DFT results

MACE-MPA-0 (machine-learned potential) run on tetragonal Zr3PdZn2 (P4mm) finished: lowest optical phonon at the zone centre (negative if imaginary) = 81.37 cm⁻¹
r2SCAN run on orthorhombic In2Ga2AsSb3 (Pmm2) finished: longest distance from Ga to its first shell of neighbours = 2.667 Å
GFN1-xTB (tight binding) run on rocksalt PbTe, +2.4% uniaxial strain along [111] finished: volume = 30.2 Å³/atom; vs experiment: unstrained PbTe (Fm-3m): volume = 33.61 Å³/atom (298 K, diffraction)
PBEsol run on Nb4AuZnC2 (P-6m2), on the lattice of Nb4AuAlC2 finished: phonon-limited resistivity at 300 K = 36.5 μΩ cm